Computed values

LDA (VWN) run on VO₂(R), spins up-up-down-down finished: highest spin moment of any atom = 0.239 Bohr magnetons, energy relative to the ferromagnetically initialized solution = 21.11 meV per V atom
DSH run on Mn₂PbF₆ in P3̄1m, No. 162 finished: highest spin moment of any atom = 4.714 Bohr magnetons
r2SCAN+D3(BJ) run on α-O in C2/m, No. 12, -1% uniaxial strain along [010] finished: highest spin moment of any atom = 0.659 Bohr magnetons, strain energy = 0.063 meV/atom, σ_uniaxial (tensile > 0) = -0.050 GPa
DFT-HSE06 run on H₆VO₃F₃ in R3m, No. 160, at 3 GPa finished: highest spin moment of any atom = 1.531 Bohr magnetons
DFT-HSE06 run on CrInCs₂I₆ in Fm3̄m, No. 225 (remark: not the ground state) finished: highest spin moment of any atom = 3.356 Bohr magnetons
DFT-PBEsol run on Gd₂O₃ in P4̄m2, No. 115 finished: highest spin moment of any atom = 6.767 Bohr magnetons, relative energy vs. the C2/m polymorph = 194.8 meV/atom
OFR2 run on CrCa₂SbO₆ in C2/m, No. 12 finished: highest spin moment of any atom = 2.757 Bohr magnetons [measured: CrCa2SbO6 (P21/c): ordered moment = 2.564 μB (for Cr, 2 K, neutron powder diffraction)]
LDA+U run on Mn₂Cd₂SSe₃ in P1, No. 1, +2.4% uniaxial strain along [001] finished: highest spin moment of any atom = 4.301 Bohr magnetons
DFT-HSE06 run on TlFeO₃ in R3̄, No. 148, +1.5% shear strain between [1-100] and [11-20] finished: highest spin moment of any atom = 2.871 Bohr magnetons
DD-RSH-CAM run on Gd₂CN₂O₂ in P3̄m1, No. 164, +0.75% biaxial strain in the (0001) plane finished: highest spin moment of any atom = 6.984 Bohr magnetons
r2SCAN+rVV10 run on FeSbO₄ in I4₁md, No. 109, +2.4% biaxial strain in the (001) plane, other dimensions held finished: highest spin moment of any atom = 4.037 Bohr magnetons
HSE12 run on USb₂ in Pnma, No. 62 finished: highest spin moment of any atom = 2.073 Bohr magnetons [measured: USb2 (ZrSiS type, P4/nmm): ordered moment = 1.9 μB (for U)]
DFT-HSE06 run on Cu2MnGeS4 in I-42m, +2% biaxial strain in the (001) plane finished: highest spin moment of any atom = 4.464 Bohr magnetons [measured: unstrained Cu2MnGeS4 (Pmn21): ordered moment = 4.3 μB (for Mn, neutron diffraction)]
PBEsol+U+SOC run on C₁₀H₂₄Cu₂N₄O₈ in P1̄, No. 2, at 2 GPa (remark: not the ground state) finished: highest spin moment of any atom = 0.667 Bohr magnetons, maximum absolute local orbital moment = 0.075 Bohr magnetons
PBE+U run on Ni₆LaNaO₈ in R3̄, No. 148 finished: highest spin moment of any atom = 1.750 Bohr magnetons
HSE12s run on CuNi₇N₂ in P4/mmm, No. 123 finished: highest spin moment of any atom = 1.499 Bohr magnetons